Simulation summary

Task: estimate the GW (G0W0@PBE) result for ZrTiS4 (space group P3m1) (uniaxial [11-20] strain of -1.5%).
Answer: theoretical band gap E_g 0.9 eV

Q: What does DFT (PBEsol) give for alpha-AlLi3H6 (uniaxial [0001] strain of +2%)?
A: The lattice constant a is 7.906 Å, the lattice parameter c is 9.544 Å, the calculated density is 1.039 g/cm^3, the nearest-neighbor distance averaged over all atoms is 1.793 Å, the shortest H nearest-neighbour distance is 1.744 Å and the maximum first-shell bond length around hydrogen is 2.058 Å.
As measured, unstrained AlLi3H6 (R-3) has a = 8.071, c = 9.513 Å (diffraction) and a density of 1.02 g/cm³.

Q: What does DFT (PBEsol) give for rocksalt ZrN (-1.2% biaxial strain parallel to (001))?
A: The theoretical band gap E_g is 0.0 eV.
Experiment gives unstrained ZrN (NaCl type, Fm-3m) a band gap of 0 eV (a metal, no gap).

Task: estimate the rVV10 result for GaB3N2P2 (space group Pmm2).
Answer: V/N 14 Å³ per atom

Q: What does PET-OMat-S (machine-learned potential) give for CuPt-type GaInAs2?
A: The V/N is 27 Å³ per atom.

Task: estimate the EAM (force field) result for Ni8CoFe3 (space group Pmmm).
Answer: bulk modulus B 159 GPa

Q: What does r2SCAN meta-GGA give for Pd6GeSi2 (space group P-62m)?
A: The V/N is 15 Å³ per atom.

Task: estimate the DFT (PBE) result for PdSi (space group P2_13).
Answer: calculated density 7.677 g/cm^3, nearest-neighbor distance averaged over all atoms 2.579 Å, lattice constant a 4.882 Å and ⟨d_NN⟩ (Pd site, 7-fold coordination) 2.611 Å
Experiment gives PdSi (MnP type, Pnma) a density of 7.62 g/cm³ (X-ray density).

Task: estimate the SevenNet-l3i5+D3(BJ) (machine-learned potential) result for GaInO3 (space group R-3) (-2% biaxial strain parallel to (0001)).
Answer: V/N 11 Å³ per atom
Experimentally, unstrained GaInO3 (P63/mmc) has a volume of 11.42 Å³/atom (diffraction).

Q: What does DFT (PBEsol) give for MgZnSe2 (space group R3m)?
A: The CBM effective mass is 0.12 m₀.

Task: estimate the PET-MAD-S 1.6 (machine-learned potential) result for Mg3Zn5Te8 (space group Pmm2) (Pmm2 order with 54% unlike pairs).
Answer: bulk modulus B 42 GPa

Q: What does DFT (PBEsol) give for cubic LaAlO3 (space group Pm-3m) (-0.5% biaxial strain in the (001) plane)?
A: The calculated density is 6.686 g/cm^3, the nearest-neighbor distance averaged over all atoms is 2.033 Å, the shortest Al nearest-neighbour distance is 1.874 Å, the maximum first-shell bond length around aluminum is 1.890 Å and the out-of-plane strain normal to (001) is 0.357 %.
In experiments on unstrained LaAlO3 (perovskite, R-3c), the density is 6.532 g/cm³ (from unit-cell volume).

Q: What does DFT (PBE) give for TiZr2SiO8 (space group I-4m2) (+1% biaxial strain parallel to (001))?
A: The theoretical min. direct gap is 3.510 eV.

Task: estimate the rVV10 result for GeO2 (space group C222_1).
Answer: theoretical band gap E_g 2.9 eV
In experiments on GeO2 (rutile, P42/mnm), the band gap is 4.68 eV (10 K, optical absorption).

Q: What does PET-OMat-S (machine-learned potential) give for B2 TiNi?
A: The speed of sound (longitudinal, polycrystalline) is 5.504 km/s, the polycrystalline transverse sound velocity is 2.236 km/s and the Debye temperature derived from elastic moduli is 316.0 K.
In experiments on TiNi (P21/m), the Debye temperature is 356.5 K (polycrystal, calorimetric, relaxation calorimetry).

Task: estimate the DFT-LDA result for a free-standing 2D crystal of WSSe (remark: doubtful).
Answer: conduction band minimum below the vacuum level 3.5 eV